When SrNiSeO6 (P312) is calculated with HLE16, the average electron effective mass is 2.25 m_0.
We ran DD-r2SCANH on BMg₃N₃ (P6₃/m) and found that its theoretical smallest direct gap is 4.527 eV.
When La3CoSb (Pm-3m) is calculated with MACE-MPA-0 (machine-learned potential), the bulk modulus B0 is 46 GPa.
When Mg2BiS (R-3m) is calculated with DFT-r2SCAN (remark: without LO-TO splitting), the highest optical phonon frequency at Γ is 321 cm^-1.
Measurements on BiSbO4 (C2/c) find a volume of 12.86 Å³/atom (293 K, diffraction). When BiSbO4 (Cmc21) is calculated with MACE-MPA-0+D3(BJ) (machine-learned potential), the atomic volume is 13 Å^3/atom.
When intermetallic VTa₃ (P4/mmm) (at the lattice parameters of VW₃) is calculated with DFT-r2SCAN, the phonon-limited basal-plane resistivity at room temperature is 13.92 micro-ohm cm, the ρph(300 K) along c is 13.62 micro-ohm cm, the λe-ph is 1.033 and the electronic mean free path ℓ at room temperature is 3.111 nm.
When intermetallic Nb₂Ga (I4/mmm) is calculated with DFT-HSE06, the frequency of the lowest Γ-point optical mode (negative values denote imaginary frequencies) is 175.3 cm^-1.
We ran DFT-PBEsol on Ti3MoC2N2 (P4mm) and found that its enthalpy of formation is -1.2 eV/atom.
When francium iron fluoride (FrFeF₆) (R3̄m) is calculated with DFT-r2SCAN, the enthalpy of formation is -2.4 eV/atom.
When cesium lead indium chloride (CsPbInCl₆) (P312) is calculated with AM05, the frequency of the lowest Γ-point optical mode (negative values denote imaginary frequencies) is 13.37 cm^-1.
When magnesium indium aluminum oxide (MgInAlO₄) (Imma) is calculated with optB88-vdW, the theoretical smallest direct gap is 2.827 eV.
We ran DFT-HSE06 on AlAs₃In₃Sb (Pmm2) and found that its average electron effective mass is 0.05 m_0.
We ran HISS+SOC on CdHg5Se3Te3 (P3m1) (remark: doubtful: the gap is so narrow that the bands may be crossed or inverted) and found that its theoretical smallest direct gap is 0.127 eV.
When intermetallic Zr₂WIn (P4/mmm) is calculated with DFT-HSE06, the DOS near EF (about ±0.2 eV) is 0.411 states/eV per atom, the Fermi-surface average of vF is 5.194 10⁵ m/s, the Hill shear modulus is 52.81 GPa, the Young's modulus (Voigt–Reuss–Hill average) is 139.7 GPa, the C11 is 222.4 GPa and the C12 is 99.67 GPa.
When vanadium ruthenium iridium oxide (VRuIr₂O₈) (Immm) is calculated with LDA+U, the DOS near EF (about ±0.4 eV) is 0.486 states/eV per atom, the spin polarization ratio near the Fermi energy is -4.92 % and the largest on-site spin moment is 1.183 μ_B.
When Cd₆S₄SeTe (Cm) is calculated with Stillinger-Weber (force field), the Hill shear modulus is 34.90 GPa, the Young's modulus (Voigt–Reuss–Hill average) is 86.78 GPa, the ω_max(Γ) of the simulation cell is 373.7 cm^-1, the ΔH_mix relative to Cd₆S₅Se (P31m) and Cd₆Te₅Se (P31m) is 11.48 meV atom⁻¹, the Poisson's ratio (Voigt–Reuss–Hill average) is 0.243 and the longitudinal acoustic velocity (polycrystalline average) is 4.431 km s⁻¹.
When intermetallic Mg₄AuAl (I422) is calculated with EAM (force field) (remark: doubtful: it relaxed to a cell whose proportions differ from the given one's by over 8%), the atomic volume is 21 Å^3/atom.
When B19 PtTi (Pmma) is calculated with LAK, the DOS near EF (about ±0.2 eV) is 0.853 states/eV per atom and the Fermi-surface average of vF is 3.555 10⁵ m/s.
We ran DFT-HSE06 on CaI₆RbSb (P312) (+0.75% biaxial strain parallel to (0001)) (remark: without LO-TO splitting) and found that its highest optical phonon frequency at Γ is 181 cm^-1.
When SSe₂Y₂ (Immm) is calculated with TASK, the average electron effective mass is 0.50 m_0.
When intermetallic Sc₂AgSn (Fm3̄m) is calculated with vdW-DF-cx, the bulk modulus B0 is 88 GPa.
We ran DFT-PBEsol on titanium nickel silicide (TiNiSi) (Pnma) (at the lattice parameters of TiPtSi) and found that its DOS near EF (about ±0.4 eV) is 0.662 states/eV per atom.
We ran optB88-vdW on intermetallic TiCr₂Mn (F4̄3m) and found that its enthalpy of formation is -0.1 eV/atom.
We ran mTASK on half-Heusler GeHfPt and found that its average electron effective mass is 0.97 m_0.